Computed values

Pt5Pb3 (Cmmm)
functional: r2SCAN
lowest q = 0 optical phonon frequency ν_opt (minus sign if imaginary): -41.33 1/cm

Lu2CuAu (Fm-3m), on the lattice of Y2CuAu
functional: PET-OMat-S (machine-learned potential)
lowest q = 0 optical phonon frequency ν_opt (minus sign if imaginary): 47.37 1/cm

tetragonal Nb1 O5 P1 (P4/nmm, No. 129)
functional: PBEsol
lowest q = 0 optical phonon frequency ν_opt (minus sign if imaginary): 30.44 1/cm

hexagonal Mo1 P1 (P-6m2, No. 187), ε_biax = +1% in the (11-20) plane
functional: r2SCAN
lowest q = 0 optical phonon frequency ν_opt (minus sign if imaginary): 387.1 1/cm
dimensionless electron–phonon coupling λel-ph: 0.289
electronic MFP λe (T = 300 K): 10.16 nm

NbAgRu (P63/mmc)
functional: r2SCAN
lowest q = 0 optical phonon frequency ν_opt (minus sign if imaginary): -67.44 1/cm

trigonal Ga6 S1 Se5 (P3m1, No. 156), at p = 1.5 GPa
functional: HSE06+D3(BJ)
lowest q = 0 optical phonon frequency ν_opt (minus sign if imaginary): 23.89 1/cm

tetragonal Cu1 Hf1 Pd1 Pt1 (I-4m2, No. 119), ε_biax = +2.4% in the (001) plane
functional: PBEsol
lowest q = 0 optical phonon frequency ν_opt (minus sign if imaginary): 123.1 1/cm

tetragonal Ag2 Rh5 (I4/mmm, No. 139), uniaxial strain ∥ [001]: +2%
functional: r2SCAN
lowest q = 0 optical phonon frequency ν_opt (minus sign if imaginary): 60.86 1/cm

monoclinic Ag1 Cu1 N2 O2 Si2 (Pm, No. 6)
functional: MACE-MPA-0 (machine-learned potential)
lowest q = 0 optical phonon frequency ν_opt (minus sign if imaginary): 39.74 1/cm

tetragonal Ga1 Pd2 Ta1 (P4/mmm, No. 123)
functional: PBEsol
lowest q = 0 optical phonon frequency ν_opt (minus sign if imaginary): 105.6 1/cm
ab-plane electron-phonon resistivity at 300 K: 17.14 μΩ·cm
ρph(300 K) along c: 17.75 μΩ·cm
dimensionless electron–phonon coupling λel-ph: 0.518
electronic MFP λe (T = 300 K): 6.413 nm

tetragonal Ba1 Eu4 La1 (P4/mmm, No. 123)
functional: SevenNet-l3i5 (machine-learned potential)
lowest q = 0 optical phonon frequency ν_opt (minus sign if imaginary): 22.93 1/cm

monoclinic Au1 Ge1 Te4 (C2/m, No. 12)
functional: r2SCAN
lowest q = 0 optical phonon frequency ν_opt (minus sign if imaginary): -52.42 1/cm

trigonal Al3 Pt2 (P-3m1, No. 164)
functional: PBEsol
lowest q = 0 optical phonon frequency ν_opt (minus sign if imaginary): 111.0 1/cm

K2AgCuTe2 (P-6m2)
functional: PET-MAD-S 1.6+D3(BJ) (machine-learned potential)
lowest q = 0 optical phonon frequency ν_opt (minus sign if imaginary): 43.21 1/cm
lattice thermal conductivity at 300 K, averaged over x, y and z: 0.910 W m⁻¹ K⁻¹
κL (⊥ c, 300 K): 1.207 W m⁻¹ K⁻¹
κph ∥ c at 300 K: 0.315 W m⁻¹ K⁻¹
lattice thermal conductivity (κxx + κyy + κzz)/3 at 300 K with one isotope per element: 0.914 W m⁻¹ K⁻¹

tetragonal Rh2 Sn1 Ti1 (I4/mmm, No. 139)
functional: PET-MAD-S 1.6 (machine-learned potential)
lowest q = 0 optical phonon frequency ν_opt (minus sign if imaginary): 108.2 1/cm

L10 CoPt (P4/mmm, No. 123), uniaxial strain ∥ [110]: -2.4%
functional: BEEF-vdW
lowest q = 0 optical phonon frequency ν_opt (minus sign if imaginary): 136.8 1/cm

Al3BP2As2 (Pmm2)
functional: GFN1-xTB (tight binding)
lowest q = 0 optical phonon frequency ν_opt (minus sign if imaginary): 28.61 1/cm

CsSnGaF6 (P1), -3.6% uniaxial strain along [001]
functional: PBEsol
lowest q = 0 optical phonon frequency ν_opt (minus sign if imaginary): 47.02 1/cm

trigonal As2 Mg2 Y1 (P-3m1, No. 164)
functional: AM05
lowest q = 0 optical phonon frequency ν_opt (minus sign if imaginary): 126.2 1/cm

cubic Bi1 Ir1 Ti6 (Pm-3, No. 200), ε_biax = +1% in the (001) plane
functional: PBEsol
lowest q = 0 optical phonon frequency ν_opt (minus sign if imaginary): 92.18 1/cm

rhombohedral O12 Tl6 W1 (R-3, No. 148)
functional: PBEsol
lowest q = 0 optical phonon frequency ν_opt (minus sign if imaginary): -27.22 1/cm

trigonal Mg1 O2 Sr1 (P3_121, No. 152)
functional: vdW-DF3-opt1
lowest q = 0 optical phonon frequency ν_opt (minus sign if imaginary): 56.65 1/cm

cubic ordered Mg0.25Cd0.75S (P-43m, No. 215), ε_biax = -2.4% in the (001) plane
functional: HSE06
lowest q = 0 optical phonon frequency ν_opt (minus sign if imaginary): 56.17 1/cm

trigonal Ge2 Pb1 Sn1 Te6 (P312, No. 149), ε_biax = +1% in the (0001) plane
functional: LDA
lowest q = 0 optical phonon frequency ν_opt (minus sign if imaginary): 11.35 1/cm

monoclinic Cr1 Na2 Te4 Ti1 (P2/m, No. 10)
functional: r2SCAN
lowest q = 0 optical phonon frequency ν_opt (minus sign if imaginary): 55.49 1/cm

hcp Ag (P6_3/mmc, No. 194), ε_biax = +1% in the (11-20) plane
functional: EAM (force field)
lowest q = 0 optical phonon frequency ν_opt (minus sign if imaginary): 72.62 1/cm

tetragonal ordered ZnSe0.8Te0.2 (I-4m2, No. 119), ε_biax = +1% in the (100) plane
functional: Stillinger-Weber (force field)
lowest q = 0 optical phonon frequency ν_opt (minus sign if imaginary): 54.91 1/cm

post-perovskite MgSiO3, uniaxial ε_[010] = +2%, ε⊥ = 0
functional: r2SCAN
lowest q = 0 optical phonon frequency ν_opt (minus sign if imaginary): 183.3 1/cm
average high-frequency dielectric constant: 3.193
long-wavelength refractive index n∞ averaged over polarisation directions: 1.787
measured: unstrained MgSiO3 (Pbca): electronic permittivity 2.66 (along c, 60 K, polarised infrared reflectance); unstrained MgSiO3 (clinoenstatite): refractive index 1.66 (at 589 nm, single listed index)

trigonal Ca1 Cu2 Sc1 Si2 (P-3m1, No. 164), at the lattice parameters of CaScCu2Ge2
functional: HSE06
lowest q = 0 optical phonon frequency ν_opt (minus sign if imaginary): 92.76 1/cm

tetragonal Al2 As1 In2 P3 (P-4m2, No. 115), at the lattice parameters of In2Ga2P3As
functional: PBEsol
lowest q = 0 optical phonon frequency ν_opt (minus sign if imaginary): 48.54 1/cm

cubic Ir1 Mg1 Ti2 (Fm-3m, No. 225)
functional: optPBE-vdW
lowest q = 0 optical phonon frequency ν_opt (minus sign if imaginary): 108.3 1/cm

MoAs2 (C2/m)
functional: r2SCAN
lowest q = 0 optical phonon frequency ν_opt (minus sign if imaginary): 141.9 1/cm